Simulation summary

HSE06@PBE predicts that AlGaHfMoO8 (Cm) (+2.4% biaxial strain in the (010) plane) has a calculated band-gap energy of 3.50 eV. HSE06@PBE predicts that monoclinic Mg5CdO6 (C2/m, #12) ((001)-plane biaxial strain: +0.75%) has a calculated band-gap energy of 4.46 eV. DFT (LDA) gives theta-CuGa2 (P4/mmm) a calculated band-gap energy of 0.00 eV. DFT-PBEsol gives columbite TiO2 (+1% uniaxial deformation along [010]) a calculated band-gap energy of 2.60 eV. Experiment gives TiO2 (Pbcn) an optical gap of 3.18 eV (nanostructure, roughly, taken as an indirect gap, at an unstated temperature, by EELS and diffuse reflectance, on a nanocrystalline powder). DFT-PBEsol gives PbZnSSe (P3m1) a calculated band-gap energy of 0.71 eV. HSE06@PBE predicts that monoclinic Ga4SeS3 (Pm, #6) has a calculated band-gap energy of 2.58 eV. HSE06@PBE gives SiO2 (Ima2) (+1.6% biaxial strain in the (001) plane, other dimensions held) a calculated band-gap energy of 7.39 eV. In the lab, unstrained SiO2 (quartz, P3121) shows a band gap of 9.0 eV (approximate). GW (G0W0 from PBE) gives hexagonal Cs3IBr2 (P-6m2, #187) a calculated band-gap energy of 5.98 eV. DFT-PBEsol predicts that trigonal Zr2HfCN2 (P3m1, #156) has a calculated band-gap energy of 0.00 eV. DFT-PBEsol gives CaMg2Bi2 (P-3m1) (+0.5% biaxial strain in the (0001) plane) a calculated band-gap energy of 0.44 eV. DFT (LDA) predicts that ZnNiSb2 (P-3m1) has a calculated band-gap energy of 0.00 eV. DFT (LDA) gives WMoS3Te (P3m1) (+3% biaxial strain in the (0001) plane, other dimensions held) (remark: doubtful: the gap is so narrow that the bands may be crossed or inverted) a calculated band-gap energy of 0.07 eV. optB88-vdW gives trigonal VMoC (P3m1, #156) ((11-20)-plane biaxial strain: -0.5%) a calculated band-gap energy of 0.00 eV. Experiment gives unstrained VMoC (hexagonal) a band gap of 0 eV (a metal, no gap). HSE06+D3(BJ) gives tetragonal ZnSe (P4/nmm, #129) a calculated band-gap energy of 2.60 eV. Experiment gives ZnSe (cubic, F-43m) a band gap of 2.8 eV. DFT (LDA) gives InAl3O6 (R3) (R3 order with 50% unlike pairs) a calculated band-gap energy of 3.41 eV. DFT-PBEsol predicts that hexagonal ZrMoN2 (P-6m2, #187) (under +3% shear between [1-100] and [11-20]) has a calculated band-gap energy of 0.00 eV.